DFT results

Ba2ZrSnO6 [#123] | SevenNet-0 (machine-learned potential) | volume per atom: 15.1 Å³/atom
SnGeSi10 [Cm] | PET-OMAD-S (machine-learned potential) | volume per atom: 21.2 Å³/atom
Pb2TeSe [#8] | revTPSS | volume per atom: 31.9 Å³/atom
Cu [Fm-3m] | rSCAN | volume per atom: 11.5 Å³/atom; vs experiment: volume 11.58 Å³/atom (diffraction)
Li2ClF [#123] | AM05 | volume per atom: 13.2 Å³/atom
Mg6S2Se3Te [Pm] | GGA-PBEsol | volume per atom: 25.9 Å³/atom
VAuZn2 [#123] | GGA-PBEsol | volume per atom: 14.3 Å³/atom
GeSiO4 [#7] | PET-OMAD-S (machine-learned potential) | volume per atom: 15.3 Å³/atom
MgZn2O3 [#156] | SevenNet-l3i5 (machine-learned potential) | volume per atom: 12.3 Å³/atom
Co4HfZrSi4 [#12] | PET-OMat-S (machine-learned potential) | volume per atom: 13.5 Å³/atom
β-TaNO [#14] | r2SCAN+D3(BJ)-ATM | volume per atom: 10.6 Å³/atom; vs experiment: volume 10.66 Å³/atom (diffraction)
Sn4S6TeSe [R3m] | DFT-LDA | volume per atom: 24.0 Å³/atom
Cs2LiGaH5F [#8] | PET-MAD-S 1.6 (machine-learned potential) | volume per atom: 17.5 Å³/atom
SrCa3Si8 [#21] | r²SCAN | volume per atom: 21.2 Å³/atom
vacancy-ordered double perovskite Rb2TiCl6 [#225] | DFT-LDA | volume per atom: 24.5 Å³/atom; vs experiment: volume 27.13 Å³/atom (diffraction)
GaAlO3 [#148] | SevenNet-l3i5 (machine-learned potential) | volume per atom: 9.4 Å³/atom